Computed values

HfZrNb2N4 (hafnium zirconium niobium nitride) in Pmmm, +0.75% biaxial strain in the (100) plane
functional: DFT (PBE)
near-Fermi-level density of states (DOS, window half-width ≈ 0.2 eV): 0.458 states/eV per atom
E_strained − E_unstrained: 1.481 meV/atom
⟨σ∥⟩ (tension positive): 3.065 GPa

LuBi2O4Cl in P4/mmm
functional: DFT (PBE)
harmonic mean of the directional hole effective masses: 0.870 m0
VRH shear modulus G: 34.71 GPa
Hill-averaged Young's modulus: 89.05 GPa
single-crystal elastic constant C11: 162.8 GPa
single-crystal elastic constant C12: 88.27 GPa

Te2Ta2O9 in Fdd2
functional: r2SCAN meta-GGA
effective mass of electrons: 0.91 m0

SnCdSe2 in P4/mmm, -1.2% uniaxial strain along [001]
functional: DFT (PBE)
remark: doubtful
average Fermi velocity: 6.794 10⁵ m/s

collinsite (Ca2MgH4P2O10)
functional: vdW-DF-C09
effective mass of electrons: 0.47 m0

Mn2PtNi5 intermetallic in Pmmm
functional: DFT (PBE)
magnetic moment per atom: 1.15 μB/atom

In3Au2AlSb6 (indium gold aluminum antimonide) in C222
functional: SevenNet-0 (machine-learned potential)
VRH shear modulus G: 8.03 GPa
Hill-averaged Young's modulus: 22.76 GPa
Hill-averaged Poisson ratio: 0.417
longitudinal sound speed in the polycrystalline material: 3.029 km/s
shear sound speed (polycrystalline): 1.141 km/s
θD from the mean sound velocity: 119.5 K

Hf2N2ClBr in Pmm2
functional: optB88-vdW
formation enthalpy: -2.15 eV per atom

K2TaNbO6 (potassium tantalum niobium oxide) in Fm-3m
functional: DFT (PBE)
formation enthalpy: -2.61 eV per atom

ScAuO2 (scandium gold oxide) in R-3m, at 10 GPa
functional: SevenNet-l3i5 (machine-learned potential)
K0: 168 GPa

GaAlP2 (gallium aluminum phosphide) in P3m1
functional: MS2
remark: without LO-TO splitting
highest phonon wavenumber at q = 0 (without LO–TO splitting): 450 cm-1

GaAl3P2As2 in P3m1
functional: GW (G0W0@PBEsol)
theoretical band gap: 1.93 eV

Cs2SrV4O12 (cesium strontium vanadium oxide) in P4/mmm, -1.5% uniaxial strain along [001]
functional: r2SCAN meta-GGA
average lateral strain: 0.388 %

Ag2ClI in R-3m
functional: MACE-MPA-0 (machine-learned potential)
remark: without LO-TO splitting
highest phonon wavenumber at q = 0 (without LO–TO splitting): 143 cm-1

Al5Ga3Te4Se4, sheet, +0.8% biaxial strain in its plane
functional: DFT (PBE)
remark: doubtful
IP: 5.13 eV

LaCuOSe in P4/nmm, -1.5% biaxial strain in the (110) plane, other dimensions held
functional: LDA (VWN)
effective mass of electrons: 0.55 m0

CaZn3O4 (calcium zinc oxide) in Pm
functional: MACE-MPA-0 (machine-learned potential)
K0: 106 GPa

Zn8S5Se3 in P3m1, +2% biaxial strain in the (0001) plane
functional: DFT (PBEsol)
effective mass of electrons: 0.14 m0

Co2AgPd in P2/m, +1% uniaxial strain along [001]
functional: DFT (PBEsol)
near-Fermi-level density of states (DOS, window half-width ≈ 0.2 eV): 1.204 states/eV per atom
average Fermi velocity: 2.740 10⁵ m/s
spin polarization around the Fermi energy: -75.01 %
largest single-site spin moment (m_max): 1.814 Bohr magnetons
E_strained − E_unstrained: 0.746 meV/atom
uniaxial stress σ (positive in tension): 1.964 GPa

CuAu-I ordered InGaAs2 in P-4m2
functional: DFT (PBE)
remark: without LO-TO splitting
highest phonon wavenumber at q = 0 (without LO–TO splitting): 229 cm-1

Rb2CoAs2 (rubidium cobalt arsenide) in Cmcm
functional: DFT (PBE)
largest single-site spin moment (m_max): 1.110 Bohr magnetons

PtGe in F-43m, on the lattice of SnGe
functional: DFT (PBE)
near-Fermi-level density of states (DOS, window half-width ≈ 0.2 eV): 0.615 states/eV per atom
average Fermi velocity: 6.347 10⁵ m/s
VRH shear modulus G: 9.23 GPa
Hill-averaged Young's modulus: 20.83 GPa
single-crystal elastic constant C11: 25.66 GPa
single-crystal elastic constant C12: 1.17 GPa

Zn3HgSe4 (zinc mercury selenide) in Pm
functional: PBE+D3(BJ)
theoretical minimum direct band gap: 0.431 eV

Sr2RuSnO6 (strontium ruthenium tin oxide) in C2/m, +1% biaxial strain in the (100) plane
functional: MACE-MPA-0 (machine-learned potential)
average volume per atom: 13.4 Å³ per atom

Pt2Ni6GeSi7 in Pm, -1% biaxial strain in the (001) plane
functional: DFT (PBE)
longest Ge–X distance (X = first-shell neighbor): 2.818 angstrom
ε⊥ (normal to the (001) plane): 1.044 %

MnFe3 intermetallic in Pmm2, +1.6% biaxial strain in the (010) plane
functional: r2SCAN meta-GGA
near-Fermi-level density of states (DOS, window half-width ≈ 0.2 eV): 1.091 states/eV per atom
average Fermi velocity: 3.041 10⁵ m/s
E_strained − E_unstrained: 10.18 meV/atom
⟨σ∥⟩ (tension positive): 9.977 GPa

MoHfO4 in Cmmm, at 8 GPa
functional: LDA+U
theoretical band gap: 0.00 eV

Ag3VO4 (silver orthovanadate) in C2/c
functional: r2SCAN meta-GGA
unit-cell parameter a: 10.08 angstrom
b: 4.983 angstrom
lattice parameter c: 10.21 angstrom
calculated density: 6.301 g/cm3
mean NN distance: 1.912 angstrom
β angle of the conventional unit cell: 115.7 °
measured: a = 10.188, b = 4.975, c = 10.201 Å (single crystal, 153 K, single-crystal X-ray diffraction, on the paper's own axes)

Ba2ZrTiO6 in P4/mmm
functional: revTPSS
effective mass of electrons: 0.61 m0

Ni4As3Bi in Pmm2
functional: MACE-MPA-0 (machine-learned potential)
lowest optical phonon frequency at Γ (imaginary shown as negative): 40.67 cm-1

NiAs-type titanium monosulphide
functional: PET-MAD-S 1.6 (machine-learned potential)
average volume per atom: 14.9 Å³ per atom
measured: volume = 15.18 Å³/atom (diffraction)

In2SeS in P3m1
functional: PBE+D3(BJ)
average volume per atom: 27.7 Å³ per atom